First-principles data

At the PET-OMat-S (machine-learned potential) level, AgCuSb2 (space group #38) shows a bulk elastic modulus of 56 GPa.
According to WC, CsMgTlF4 (space group I4mm) has a formation energy per atom of -2.8 eV atom⁻¹.
According to r2SCAN+D3(BJ)-ATM, Ta5W2 (space group #166) has a V/N of 17 Å^3/atom.
At the HSE06+D3(BJ) level, HfPtS3Te (space group P3m1) shows a lowest q = 0 optical phonon frequency ν_opt (minus sign if imaginary) of 31.07 cm-1.
At the r2SCAN level, Y2PdAg (space group #123) shows a formation energy per atom of -0.6 eV atom⁻¹.
According to r2SCAN, Cs2PdH4 (space group P42/mnm) (+3.6% uniaxial strain along [001]) has an average lateral strain of -0.952 %.
According to PBEsol, RhAgCu2 (space group #25) has a lowest q = 0 optical phonon frequency ν_opt (minus sign if imaginary) of 81.75 cm-1, a dimensionless electron–phonon coupling λel-ph of 0.271 and an electronic mean free path at T = 300 K of 8.512 nm.
At the LDA level, Zr2N2O (space group #139) shows a theoretical energy band gap of 1.5 eV.
At the r2SCAN level, GaAl4N2As3 (space group I-4m2) (remark: without LO-TO splitting) shows a highest-frequency Γ mode without LO–TO splitting of 567 cm-1.
According to rigid-ion Morse (force field), CaZn2O3 (space group #186) has a V/N of 14 Å^3/atom.
According to SevenNet-0 (machine-learned potential), AuCuAl2Se4 (space group #82) (remark: without LO-TO splitting) has a highest-frequency Γ mode without LO–TO splitting of 333 cm-1.
According to HSE06, MoCo3 (space group #194) (using the MoRh3 cell parameters) (remark: doubtful) has a lowest q = 0 optical phonon frequency ν_opt (minus sign if imaginary) of -587.6 cm-1.
According to PBEsol, CsTaOBr4 (space group #5) has an εs of 9.
According to rev-vdW-DF2, SrPdAuSi2 (space group #119) (under uniaxial strain of -1.2% in the [110] direction) has a DOS near EF (about ±0.2 eV) of 0.450 states/eV per atom, a strain energy per atom of 0.714 meV per atom and a uniaxial stress σ (positive in tension) of -0.984 GPa.
According to BEEF-vdW, HfS (space group I41md) (-3% biaxial strain in the (001) plane, other dimensions held) has a strain energy per atom of 40.06 meV per atom and a mean biaxial stress (tension positive) of -13.11 GPa.
According to PBEsol, Ni3Pb (space group P63/mmc) has a bulk elastic modulus of 165 GPa.
According to PBEsol, ZrTi3B2S2 (space group #156) has a formation energy per atom of -1.2 eV atom⁻¹.
According to N12, GaAl3P2Sb2 (space group R3m) (remark: without LO-TO splitting) has a highest-frequency Γ mode without LO–TO splitting of 442 cm-1.
According to HSEsol, ZrSi7 (space group Fm-3m) (remark: doubtful) has a DOS near EF (about ±0.2 eV) of 0.330 states/eV per atom.
At the SevenNet-0 (machine-learned potential) level, AlHfNbO6 (space group P-31c) shows a V/N of 11 Å^3/atom.
According to HSE06+BSE, KNa2TlBrCl3 (space group #6) has an Eb (lowest direct exciton) of 0.779 eV, an optical gap (lowest bright exciton) of 3.880 eV and a refractive index at 589 nm including excitonic effects of 2.021.
According to PET-OMAD-S (machine-learned potential), hexagonal La2O3 (space group #164) (under uniaxial strain of -3% in the [11-20] direction) (remark: doubtful: it relaxed to a cell whose proportions differ from the given one's by over 8%) has a V/N of 16 Å^3/atom. Experiment gives unstrained La2O3 (Ia-3) a volume of 18.62 Å³/atom (diffraction).
At the PET-OMat-S (machine-learned potential) level, Lu3FeSb (space group #221) shows an arithmetic mean of the Voigt and Reuss shear moduli of 26.42 GPa, a Hill Young's modulus EH of 68.28 GPa, a Poisson's ratio (Voigt–Reuss–Hill average) of 0.292, a speed of sound (longitudinal, polycrystalline) of 3.106 km/s, a transverse acoustic velocity vT in polycrystalline form of 1.683 km/s and a Debye temperature (elastic) of 191.2 K.
At the PBEsol level, PbGe2Si5 (space group #156) shows a lowest q = 0 optical phonon frequency ν_opt (minus sign if imaginary) of 31.48 cm-1.